First-principles data

MgZnSn (F-43m) by PET-OMAD-S (machine-learned potential) → formation energy -0.13 eV/atom
vacancy-ordered double perovskite rubidium chloroplatinate by rSCAN (remark: doubtful: it includes the strain energy of another functional's geometry) → formation energy -1.47 eV/atom; vs lab value: formation enthalpy = -1245.6 kJ/mol, or -1.4344 eV/atom (298 K)
NbIrCo2 (P4/mmm) by PBE → formation energy -0.31 eV/atom
Ga2AlP2Sb (I-4m2) by r2SCAN → formation energy -0.44 eV/atom
6H-SiC (P63mc), started as P63mc by r2SCAN → formation energy -0.36 eV/atom; vs lab value: formation enthalpy = -65.2 kJ/mol (6H, 298 K)
ordered Al0.25In0.75Sb (P-43m) by LDA → formation energy -0.11 eV/atom
BAl2P2As (I-4m2) by SCAN → formation energy -0.34 eV/atom
Mo2IrCu (Pmm2) by r2SCAN → formation energy -0.05 eV/atom
NaSnAs (P63mc) by PET-OMAD-S (machine-learned potential) → formation energy -0.31 eV/atom
GaBAs2 (R3m) by LAK → formation energy -0.05 eV/atom
NbRuAl2 (I-4m2) by PBE (remark: doubtful: it includes the strain energy of another functional's geometry) → formation energy -0.35 eV/atom
Ga2BAs2Sb (I-4m2) by rSCAN (remark: doubtful: it includes the strain energy of another functional's geometry) → formation energy -0.01 eV/atom
B2AsBi (P-4m2) by rSCAN → formation energy 0.47 eV/atom
Ti3Sb (Pm-3n) by PBE → formation energy -0.38 eV/atom
TaWSi4 (P4/mmm) by r2SCAN → formation energy -0.35 eV/atom
iridium disulphide (P4_2/mnm) by PBEsol → formation energy -0.27 eV/atom; vs lab value: IrS2 (Pnma): formation enthalpy = -138 kJ/mol
TaHfCN (P4/mmm) by r2SCAN → formation energy -1.27 eV/atom
NbWCN (P3m1) by PBEsol → formation energy -0.51 eV/atom
AgCuAl (P3m1) by PET-OMat-S (machine-learned potential) → formation energy -0.02 eV/atom
GaCu (P3m1) by PBEsol → formation energy 0.04 eV/atom
InGaAlSb3 (Imm2) by PBEsol → formation energy -0.09 eV/atom
B2 AlPt by PBE → formation energy -0.94 eV/atom; vs lab value: AlPt (P213): formation enthalpy = -47.95 kcal/mol (298 K)
zinc-blende MgSe (F-43m) by SCAN → formation energy -1.44 eV/atom; vs lab value: MgSe (Fm-3m): formation enthalpy = -293 kJ/mol (powder, tabulated experimental enthalpy)
SiTiC (Cmmm) by PBEsol → formation energy -0.11 eV/atom
titanium disulphide (Pbcn) by MACE-MPA-0 (machine-learned potential) → formation energy -1.16 eV/atom; vs lab value: TiS2 (α, P-3m1): formation enthalpy = -97.3 kcal/mol (298 K)
AgCuSn (R3m) by PET-MAD-S 1.6 (machine-learned potential) → formation energy 0.23 eV/atom
Pt2Ga3 (P-3m1) by r2SCAN → formation energy -0.64 eV/atom
defect chalcopyrite cadmium aluminum selenide by rSCAN (remark: doubtful: it includes the strain energy of another functional's geometry) → formation energy -0.97 eV/atom
In2GaP2As (I-4m2) by PET-MAD-S 1.6 (machine-learned potential) → formation energy -0.39 eV/atom
magnesium germanium nitride (I-42d) by PET-OMAD-S (machine-learned potential) → formation energy -0.69 eV/atom
NiAg3 (P-6m2) by revPBE (remark: doubtful: it includes the strain energy of another functional's geometry) → formation energy 0.24 eV/atom
Cs2HgO2 (I4/mmm) by PBEsol → formation energy -1.09 eV/atom